At the CAM-B3LYP level, ordered Ge0.6Si0.4 (space group R-3m, No. 166) (biaxial ε∥ = +4.5%, (0001) plane) shows a computed minimum vertical band gap of 2.782 eV, an elastic strain energy of 54.18 meV atom⁻¹ and a half-trace of the in-plane stress tensor (compression negative) of 8.210 GPa. At the HSE level, TiV2CN2 (space group P-3m1, No. 164) shows an elastic tensor component C33 of 572.4 GPa, an elastic tensor component C44 of 222.6 GPa, a Poisson's ratio νH in the Hill approximation of 0.232, a longitudinal wave velocity of the polycrystalline aggregate of 10.02 km s⁻¹, an aggregate shear-wave velocity VS of 5.917 km s⁻¹ and a Debye temperature (elastic) of 944.1 K. According to r²SCAN, BeSnPAs (space group I212121, No. 24) has a unit-cell edge length a of 5.507 Å, a b lattice parameter of 5.510 Å, a c of 11.09 Å, a ρ_calc of 4.612 g/cm^3 and a mean distance to the closest neighbouring atom of 2.305 Å. According to WC, TiZnIn2 (space group P4/mmm, No. 123) (remark: doubtful: differences from other cells or methods may come from unequal k-meshes, smearings or other settings) has a B0 of 98 GPa. According to GGA-PBEsol, Zr3Ir2CuAl3 (space group P-62m, No. 189) (remark: without LO-TO splitting) has a highest optical phonon frequency at Γ of 310 cm⁻¹. At the HSE06+D3(BJ) level, 2H-niobium(IV) selenide ([1-100], [0001] shear strain component = +3%) shows an electronic density of states near the Fermi level (within about 0.2 eV) of 0.730 states/eV per atom, an elastic strain energy of 0.688 meV atom⁻¹ and a shear stress component of 0.318 GPa. At the LDA level, ordered NbAs0.125P0.875 (space group Cmm2, No. 35) (at 12 GPa) shows an electronic density of states near the Fermi level (within about 0.4 eV) of 0.251 states/eV per atom. According to r²SCAN+D3(BJ)-ATM, SbScSeSTe (space group Cm, No. 8) has a computed band gap of 0.84 eV. According to HSE, strontium dichloride (space group P42/mnm, No. 136) (constrained to the CaCl2 lattice) has a computed band gap of 7.13 eV. As measured, unstrained SrCl2 (Fm-3m) has a band gap of 7.5 eV. According to HSE, Nb2SiP (space group P4mm, No. 99) has an E_form of -0.63 eV/atom. According to r²SCAN+SOC, Nb3Sb (space group Pm-3n) has an electronic density of states near the Fermi level (within about 0.2 eV) of 0.538 states/eV per atom. According to LAK, L12 TiPd3 (-1.5% [111] uniaxial strain) has an elastic strain energy of 2.949 meV atom⁻¹ and a stress along the uniaxial loading direction (positive for tension) of -4.012 GPa. At the r²SCAN level, chromium monoselenide (space group P63/mmc, No. 194) (remark: not the ground state) shows an electronic density of states near the Fermi level (within about 0.2 eV) of 0.337 states/eV per atom, a Fermi-surface average of vF of 3.340 10⁵ m/s, a spin polarization near the Fermi level of 99.60 % and a largest atomic spin magnetic moment of 3.893 μ_B. Measurements on it find an ordered moment of 2.9 μB (powder, for Cr, in the basal plane, neutron diffraction). According to r²SCAN, MgZr3 (space group I4/mmm, No. 139) (biaxial ε∥ = +1.5%, (001) plane) has a mean atomic volume of 22.9 A^3/atom. At the r²SCAN level, RaGaO6I (space group P312, No. 149) shows a wavenumber of the lowest-lying optical phonon at the Brillouin zone centre (negative if imaginary) of 77.38 cm⁻¹, an average high-frequency dielectric constant of 3.211 and a long-wavelength refractive index n∞ averaged over polarisation directions of 1.792. At the PET-OMat-S (machine-learned potential) level, Ti2SiGe (space group Cmmm) shows an E_form of -0.51 eV/atom. At the GGA-PBEsol level, lithium azide (space group C2/m, No. 12) shows an E_form of -0.23 eV/atom. When it is measured, the formation enthalpy is 0.0282 eV/atom (298 K). According to MACE-MPA-0 (machine-learned potential), MgZr3C (space group Pm-3m, No. 221) has an E_form of -0.31 eV/atom. According to vdW-DF3-opt1, Au3SF2 (space group Immm, No. 71) (+1.6% [100] uniaxial strain) has a mean atomic volume of 16.8 A^3/atom. According to GW (G0W0 from r²SCAN), ZnTe (space group P6422) (-2.4% uniaxial strain along [1-100]) has a computed band gap of 1.43 eV. Measurements on unstrained ZnTe (phase not stated) find a band gap of 2.26 eV (300 K, direct; zincblende and wurtzite not distinguished). At the PET-OMAD-S (machine-learned potential) level, Heusler HfRu2Sn (space group Fm-3m, No. 225) shows a B0 of 205 GPa. According to GGA-PBEsol, hexagonal trilithium phosphide has an arithmetic mean of the Voigt and Reuss shear moduli of 35.93 GPa, a Hill-averaged Young's modulus of 83.74 GPa, an elastic tensor component C11 of 103.6 GPa, an elastic tensor component C12 of 22.58 GPa and an elastic tensor component C13 of 3.87 GPa. According to r²SCAN+rVV10, In2Ga2AlP5 (space group I-4m2, No. 119) has a hole conductivity effective mass (directional harmonic mean) of 0.246 mₑ. At the GGA-PBEsol level, CsCl-type CoFe shows a magnetization M of 2.25 μB/atom. When CoFe (Pm-3m) is measured, the saturation moment per atom is 2.42 μB (magnetization).